GGA-PBEsol run on ScSbO4 (space group P2_1/c), neutral V_Sb, periodic cell with 24 atoms finished: net spin magnetization integrated over the cell = 5 μB, maximum local spin moment = 1.017 μB
r²SCAN run on In5AlAsP5 (space group R3) finished: E_f = -0.42 eV per atom
PBEsol+DMFT run on Co2Pd (space group P-62m) finished: calculated Eg = 0.00 eV
DFT-LDA run on Sr2CaNAs (space group Imma), P_As, 1 out of 8 finished: substitutional energy = 0.28 eV
r²SCAN run on Zr2Ge (space group P31m), neutral V_Ge (site 1 of 2), periodic cell with 27 atoms finished: mean radial displacement of the defect's first coordination shell (positive outward) = -0.113 Å, displacement d_max of the most displaced host atom = 0.305 Å
GGA-PBEsol run on Mg2ScSn3, film with its surfaces parallel to the (100) planes, ~9 Å thick ({110} of the parent tetragonal lattice), outermost Mg replaced by Zn finished: WF = 4.14 eV
EAM (force field) run on (11-20) Co4PtNi surface (space group P6/mmm), slab thickness = 4.0 Å finished: surface energy per unit area = 2.11 J/m^2
r²SCAN+rVV10 run on 1T-TiS2 (space group P-3m1) finished: calculated energy gap between occupied and unoccupied states = 0.134 eV
HSE run on Cs2LuAgCl6 (space group Fm-3m), neutral Cs-on-Ag antisite, 40-atom cell, from the pure elements (remark: doubtful: it includes the strain energy of another functional's geometry) finished: ΔEf = -1.46 eV
r²SCAN run on MnPtPdNi5 (space group P4/mmm) finished: unit cell dimension a = 3.713 Å, length of lattice vector c = 7.088 Å, volumetric mass density = 11.04 g/cc, average distance from each atom to its closest neighbor = 2.537 Å, average bond length from Mn to its 12 closest atoms = 2.547 Å
r²SCAN run on MAX-phase Ta2GaC, Na_Ta, 1 out of 16 finished: DOS within ~0.4 eV of EF = 0.312 states/eV per atom
rVV10 run on MnTe2 (space group P-3m1) finished: E_f = -0.17 eV per atom; vs experimental value: MnTe2 (Pa-3): formation enthalpy -125.6 kJ/mol
DD-r²SCANH run on β-MgMoO4, Si_Mg (site 2 of 2), 1 out of 4 finished: calculated largest Eg near the Fermi energy = 2.285 eV, calculated energy gap between occupied and unoccupied states = 1.887 eV, net spin magnetization integrated over the cell = 0.000 μB, maximum local spin moment = 0.745 μB; vs experimental value: undoped MgMoO4 (C2/m): band gap 4.97 eV (single crystal, optical absorption edge)
HSE run on (1 1 1) Mg2RuH6 surface (space group Fm-3m), slab thickness = 11.4 Å finished: surface energy per unit area = 0.49 J/m^2
r²SCAN+SOC run on BaIn3Bi2 (space group C2/m) finished: E_f = -0.38 eV per atom
GGA-PBEsol run on Cu3NbS3Se (space group R3m), As substituting for Se, 1 in 4 finished: substitutional energy = 1.74 eV